{"formula": "Pt3Se4Te2", "sg": "C2/m", "case": "external pressure of 1 GPa", "xc": "PBE", "unit cell dimension a [Å]": 6.737, "unit-cell edge length b [Å]": 11.66, "lattice constant c [Å]": 5.173, "D_calc [g cm⁻³]": 9.451, "nearest-neighbor distance averaged over all atoms [Å]": 2.581, "minimum first-shell distance around Pt [Å]": 2.554}
{"formula": "Cr8Co4P11As", "sg": "Pm", "xc": "PBE", "unit cell dimension a [Å]": 5.296, "unit-cell edge length b [Å]": 3.119, "lattice constant c [Å]": 17.73, "conventional-cell β [deg]": 90.20}
{"formula": "KLiTe", "sg": "P4/nmm", "case": "-2% biaxial strain in the (001) plane", "xc": "PBE", "unit cell dimension a [Å]": 4.747, "lattice constant c [Å]": 7.906, "D_calc [g cm⁻³]": 3.237, "nearest-neighbor distance averaged over all atoms [Å]": 3.079, "minimum first-shell distance around K [Å]": 3.531, "largest K–ligand distance in the first coordination shell [Å]": 3.645, "measured": "unstrained KLiTe (P4/nmm): a = 4.839 Å (Guinier X-ray powder diffraction)"}
{"formula": "ScGaO3", "sg": "R32", "case": "-1% (0001) biaxial strain", "xc": "PBE", "unit cell dimension a [Å]": 5.158, "lattice constant c [Å]": 14.23, "D_calc [g cm⁻³]": 4.941, "nearest-neighbor distance averaged over all atoms [Å]": 2.005, "minimum first-shell distance around Sc [Å]": 2.034, "largest Sc–ligand distance in the first coordination shell [Å]": 2.213}
{"formula": "Sr3TiRu2O9", "sg": "Cmmm", "case": "+2.25% uniaxial strain along [100]", "xc": "PBE", "unit cell dimension a [Å]": 5.711, "unit-cell edge length b [Å]": 16.64, "lattice constant c [Å]": 3.942, "D_calc [g cm⁻³]": 5.825, "nearest-neighbor distance averaged over all atoms [Å]": 2.131, "minimum first-shell distance around Ru [Å]": 1.971}
{"formula": "Ti2Pt3Se10", "sg": "P-3m1", "case": "-2.4% (0001) biaxial strain", "xc": "PBE+D3(BJ)", "unit cell dimension a [Å]": 3.588, "lattice constant c [Å]": 27.22, "D_calc [g cm⁻³]": 8.049, "nearest-neighbor distance averaged over all atoms [Å]": 2.520, "minimum first-shell distance around Se [Å]": 2.489, "largest Se–ligand distance in the first coordination shell [Å]": 2.568}
{"formula": "Sn4S3Se5", "sg": "Cm", "case": "-3% biaxial strain in the (010) plane", "xc": "rev-vdW-DF2", "unit cell dimension a [Å]": 24.18, "unit-cell edge length b [Å]": 3.862, "lattice constant c [Å]": 6.378, "D_calc [g cm⁻³]": 5.581, "nearest-neighbor distance averaged over all atoms [Å]": 2.626, "minimum first-shell distance around S [Å]": 2.573}
{"formula": "Cu2ZrWO6", "sg": "R-3", "xc": "PBEsol", "unit cell dimension a [Å]": 5.198, "lattice constant c [Å]": 14.29, "D_calc [g cm⁻³]": 7.423, "nearest-neighbor distance averaged over all atoms [Å]": 1.960}
{"formula": "Ag3Cu3Al2", "sg": "R-3m", "xc": "PBE", "unit cell dimension a [Å]": 4.349, "lattice constant c [Å]": 22.03, "D_calc [g cm⁻³]": 7.842, "nearest-neighbor distance averaged over all atoms [Å]": 2.569}
{"formula": "AgNi2Al", "sg": "F-43m", "case": "external pressure of 12 GPa", "xc": "PBEsol", "unit cell dimension a [Å]": 5.760, "D_calc [g cm⁻³]": 8.767, "nearest-neighbor distance averaged over all atoms [Å]": 2.494, "minimum first-shell distance around Ni [Å]": 2.494, "largest Ni–ligand distance in the first coordination shell [Å]": 2.494, "volumetric strain [%]": -5.956}
{"formula": "AgTaP2", "sg": "R-3m", "case": "external pressure of 5 GPa", "xc": "PBEsol", "unit cell dimension a [Å]": 3.085, "lattice constant c [Å]": 23.02, "D_calc [g cm⁻³]": 9.208, "nearest-neighbor distance averaged over all atoms [Å]": 2.561, "minimum first-shell distance around P [Å]": 2.503, "largest P–ligand distance in the first coordination shell [Å]": 3.085}
{"formula": "Sr2LaMn3O9", "sg": "C2/m", "xc": "PBE+U", "unit cell dimension a [Å]": 9.537, "unit-cell edge length b [Å]": 5.501, "lattice constant c [Å]": 13.54, "conventional-cell β [deg]": 90.70}
{"formula": "CaPbTi2O6", "sg": "P4mm", "case": "external pressure of 2.5 GPa", "xc": "PBE", "unit cell dimension a [Å]": 3.867, "lattice constant c [Å]": 8.271, "D_calc [g cm⁻³]": 5.895, "nearest-neighbor distance averaged over all atoms [Å]": 1.999, "minimum first-shell distance around Ca [Å]": 2.412, "largest Ca–ligand distance in the first coordination shell [Å]": 2.412}
{"formula": "ordered Sn0.5Ge0.5N", "sg": "Ima2", "xc": "PBE", "unit cell dimension a [Å]": 5.708, "unit-cell edge length b [Å]": 7.811, "lattice constant c [Å]": 5.154, "D_calc [g cm⁻³]": 6.340, "nearest-neighbor distance averaged over all atoms [Å]": 1.975, "minimum first-shell distance around N [Å]": 1.845}
{"formula": "Nb5CN4", "sg": "R-3m", "case": "external pressure of 10 GPa", "xc": "r2SCAN", "unit cell dimension a [Å]": 3.105, "lattice constant c [Å]": 37.89, "D_calc [g cm⁻³]": 8.385, "nearest-neighbor distance averaged over all atoms [Å]": 2.177, "minimum first-shell distance around N [Å]": 2.173, "largest N–ligand distance in the first coordination shell [Å]": 2.251}
{"formula": "rock salt lead monotelluride", "sg": "Fm-3m", "xc": "PBEsol", "unit cell dimension a [Å]": 6.445, "D_calc [g cm⁻³]": 8.308, "nearest-neighbor distance averaged over all atoms [Å]": 3.222, "measured": "a = 6.462 Å (298 K), density 8.16 g/cm³ (given as specific gravity)"}